formula & symmetry & system & theory & remark & result & measured \\
\hline
Sr2CN2F2 & P-3m1 & +1% uniaxial strain along [1-100], other dimensions held & optPBE-vdW & without LO-TO splitting & top zone-centre optical mode 2066 1/cm & - \\
BaMg4Ga2Pb & P4/mmm, #123 & - & r2SCAN & - & lowest zone-center optical phonon frequency (negative if imaginary) 68.12 1/cm & - \\
YGa2AlN4 & Pmm2, #25 & - & PBEsol & - & εs 12.0 & - \\
ZrGe & Pnma & - & LDA & - & theoretical band-gap energy 0.00 eV & band gap = 0 eV (metallic, no gap) \\
YCo2SiP & I4mm, #107 & - & r2SCAN & - & length of lattice vector a 3.879 angstrom; lattice constant c 9.384 angstrom; ρ 6.251 g/cm^3; average nearest-neighbor distance 2.387 angstrom & - \\
Hg4SiGe3 & R3m, #160 & - & r2SCAN+SOC & - & D(E) averaged from about 0.2 eV below to about 0.2 eV above EF 0.431 states/eV per atom & - \\
HfRhAu2 & P4/mmm & - & PET-OMat-S (machine-learned potential) & - & V/N 17.2 Å³/atom & - \\
Ru3PtNi2 & P3m1, #156 & - & WC & - & theoretical band-gap energy 0.00 eV & - \\
Cu2InGaS4 & I-4, #82 & - & PBEsol & - & lowest zone-center optical phonon frequency (negative if imaginary) 76.05 1/cm; isotropic average of the lattice thermal conductivity tensor at room temperature 10.08 W m-1 K-1; 300 K lattice thermal conductivity (LTC) transverse to the c axis 10.05 W m-1 K-1; c-axis lattice thermal conductivity at room temperature 10.14 W m-1 K-1; direction-averaged lattice contribution to the thermal conductivity at room temperature with every element isotopically pure 10.14 W m-1 K-1 & - \\
Mo2PtNi & Pmmm, #47 & - & r2SCAN & - & resistivity ρ at 300 K 18.4 μΩ cm & - \\
3R graphite (carbon) & - & at 1.5 GPa & rev-vdW-DF2 & - & lowest zone-center optical phonon frequency (negative if imaginary) 849.2 1/cm & - \\
In2GaPAs2 & Imm2, #44 & - & r2SCAN & - & hole eff. mass (directional harmonic avg.) 0.092 m_0 & - \\
iron monostannide & Cmmm, #65 & - & HSE06 & - & theoretical band-gap energy 0.00 eV & FeSn (P6/mmm): band gap = 0 eV (metallic, no gap) \\
Zr2Co & I4/mcm, #140 & - & PET-OMat-S (machine-learned potential) & without LO-TO splitting & top zone-centre optical mode 197 1/cm & - \\
TiW3 & P2/m & - & rMS-RPBEl & - & D(E) averaged from about 0.2 eV below to about 0.2 eV above EF 0.875 states/eV per atom; Fermi velocity averaged over the Fermi surface 4.143 10⁵ m/s & - \\
CaMgRh2C2 & Fmmm, #69 & - & SevenNet-l3i5 (machine-learned potential) & - & heat of formation 0.06 eV atom⁻¹ & - \\
IrCoCu2Al4 & Cmm2, #35 & - & PBEsol & - & K0 174 GPa & - \\
FeNi4 & I4/m & - & r2SCAN & - & magnetization M 1.16 μB/atom & Fe0.2Ni0.8 (alloy, Fm-3m): saturation moment per atom = 1.03 μB (magnetisation) \\
Sr2As2O2Te2Se & C2/m, #12 & - & PBEsol & - & speed of sound (shear waves, polycrystal) 2.175 km s⁻¹; θD from elastic constants 251.9 K & - \\
Li2InGaS4 & I-4, #82 & - & r2SCAN & - & V/N 21.4 Å³/atom & - \\
PbZnBr2I2 & C2/m, #12 & - & r2SCAN+rVV10 & - & conduction-band effective mass 0.69 m_0 & - \\
CaGaH5 & P2_1, #4 & +3% biaxial strain in the (001) plane, other dimensions held & PBEsol & - & lowest zone-center optical phonon frequency (negative if imaginary) 55.30 1/cm & - \\
CaCoPtO6 & P312 & - & PBEsol & - & θD from elastic constants 413.9 K & - \\
tungsten oxytetrachloride & I4, #79 & +1% biaxial strain in the (001) plane, other dimensions held & LDA & - & strain energy Es 0.587 meV atom⁻¹; mean biaxial stress (tension positive) 0.443 GPa & - \\